Simulation summary

With DFT (PBEsol), we obtain for AlGa$_2$N$_3$ in No. 156 (remark: without LO-TO splitting) a top optical phonon of 746 cm⁻¹.

Calculations on Pb$_7$S$_2$SeTe$_4$ in No. 160 with HSE06 hybrid DFT yield a theoretical smallest direct gap of 0.926 eV.

With HSE06 hybrid DFT, we obtain for Al$_5$In in No. 123 a density of states within about 0.2 eV of the Fermi level of 0.338 states/eV per atom.

Calculations on TiSrLi$_2$O$_4$ in No. 121 with r2SCAN meta-GGA yield a lowest optical phonon at the zone centre (negative if imaginary) of 180.9 cm⁻¹, a mean electronic relative permittivity of 3.431, a long-wavelength refractive index (mean over directions) of 1.852 and a birefringence (extraordinary less ordinary index) of 0.027.

With GFN1-xTB (tight binding), we obtain for TiO2-II in Pbcn (-1.5% biaxial strain in the (001) plane) a theoretical smallest direct gap of 1.958 eV. Experimentally, unstrained TiO2 (anatase, I41/amd) has a smallest direct gap of 3.98 eV (experiment quoted from earlier work).

With r2SCAN meta-GGA, we obtain for HgNa$_2$SiSe$_4$ in No. 121 a mean electron mass of 0.19 electron masses.

With EAM (force field), we obtain for AlAg$_8$ in No. 139 (+3% biaxial strain in the (110) plane) an energy relative to the unstrained cell of 5.837 meV/atom and a mean in-plane stress, positive in tension of 1.599 GPa.

Calculations on Ga4Se3S in Cm with rVV10 yield a lowest optical phonon at the zone centre (negative if imaginary) of 57.47 cm⁻¹.

Calculations on Hf2PbC in P63/mmc (-1.5% biaxial strain in the (0001) plane) with DFT (PBEsol) yield a volume of 17 Å³ per atom.

Calculations on Pt$_3$Rh in No. 47 with r2SCAN meta-GGA yield a volume of 15 Å³ per atom.

With DFT-LDA, we obtain for CaSrO$_4$ in No. 5 (+3% biaxial strain in the (001) plane) an energy relative to the unstrained cell of 10.80 meV/atom and a mean in-plane stress, positive in tension of 4.231 GPa.

With r2SCAN meta-GGA, we obtain for AgLiMg$_2$ in No. 225 a density of 3.704 g/cm³, a mean distance to the nearest neighbour of 2.876 Å, a lattice constant a of 6.642 Å and a mean distance from the Li site to its 8 nearest neighbours of 2.876 Å.

With MACE-MPA-0 (machine-learned potential), we obtain for GeSe2 in I41/amd a volume of 22 Å³ per atom.

With B3LYP, we obtain for B8 BaO (+1.2% uniaxial strain along [1-100]) (remark: without LO-TO splitting) a top optical phonon of 424 cm⁻¹. Experimentally, unstrained BaO (Fm-3m) has a highest zone-centre phonon of 146 cm⁻¹ (infrared TO mode).

Calculations on Sr$_2$SiF$_8$ in No. 12 (+2% uniaxial strain along [001]) with DFT-LDA yield an energy relative to the unstrained cell of 2.038 meV/atom and a uniaxial stress, positive in tension of 2.423 GPa.

Calculations on NbTaSb$_2$O$_{10}$ in No. 38 with HISS yield a theoretical smallest direct gap of 6.162 eV, a hole mass (harmonic mean over directions) of 9.181 m_e, a shear modulus (Hill average) of 36.29 GPa, a Young's modulus (Hill average) of 96.43 GPa, a Poisson's ratio (Hill average) of 0.329 and a longitudinal speed of sound in a polycrystal of 5.424 km/s.

Calculations on Ga$_2$AgLu$_3$ in No. 123 with PET-OMat-S (machine-learned potential) (remark: doubtful: it relaxed to a cell whose proportions differ from the given one's by over 8%) yield a lowest optical phonon at the zone centre (negative if imaginary) of 59.21 cm⁻¹.

Calculations on TiRhAs in F-43m with PET-OMAD-S+D3(BJ) (machine-learned potential) yield a longitudinal speed of sound in a polycrystal of 5.546 km/s, a transverse speed of sound in a polycrystal of 2.651 km/s and an elastic Debye temperature of 352.3 K.

With OFR2, we obtain for AlNiCrTi in No. 216 a volume of 14 Å³ per atom.

Calculations on InScSe$_2$ in No. 160 with r2SCAN meta-GGA yield a volume of 26 Å³ per atom.

With DFT (PBEsol), we obtain for CuCo in No. 194 a lattice constant a of 2.459 Å, a lattice constant c of 8.316 Å, a density of 9.342 g/cm³, a mean distance to the nearest neighbour of 2.459 Å and a mean distance from Co to its 12 nearest neighbours of 2.488 Å.

With DFT (PBEsol), we obtain for Li$_3$NaCl$_4$ in No. 44 (remark: doubtful: the cell and its end members may not have kept one structure) an energy of mixing from LiCl and NaCl in the P63/mmc structure of 20.94 meV/atom.

With PET-OMAD-S (machine-learned potential), we obtain for TaGe2 in P4/nmm a volume of 17 Å³ per atom. Experiment gives TaGe2 (P6222) a volume of 15.79 Å³/atom (diffraction).

Calculations on SnPd$_3$Mg$_2$ in No. 164 with OFR2 yield a density of states within about 0.2 eV of the Fermi level of 0.347 states/eV per atom.

With r2SCAN meta-GGA, we obtain for HfMoInN in P-3m1 a volume of 16 Å³ per atom.

Calculations on normal spinel Al$_2$MgO$_4$ with DFT (PBEsol) yield a volume of 10 Å³ per atom. As measured, it has a volume of 9.87 Å³/atom (diffraction).

With r2SCAN meta-GGA, we obtain for BaSrCa2Ge2 in Pmn21 (on the lattice of BaSrCa2Sn2) (remark: without LO-TO splitting) a top optical phonon of 164 cm⁻¹.

With DFT (PBEsol), we obtain for Mg$_2$STe in No. 156 (+2.25% biaxial strain in the (0001) plane) (remark: without LO-TO splitting) a top optical phonon of 338 cm⁻¹.

With rVV10, we obtain for ZrSn2S2Se4 in P-3m1 a lowest optical phonon at the zone centre (negative if imaginary) of 22.00 cm⁻¹.

With HSE06 hybrid DFT, we obtain for Al$_3$Ni$_4$Hf in No. 123 (remark: doubtful: it includes the strain energy of another functional's geometry) an energy of formation of -0.6 eV per atom.

Calculations on SrCu2P4 in I4/mmm with DFT (PBEsol) yield an energy of formation of -0.4 eV per atom.

Calculations on GaZrSc$_2$ in No. 123 with SevenNet-l3i5 (machine-learned potential) yield a lowest optical phonon at the zone centre (negative if imaginary) of 84.38 cm⁻¹.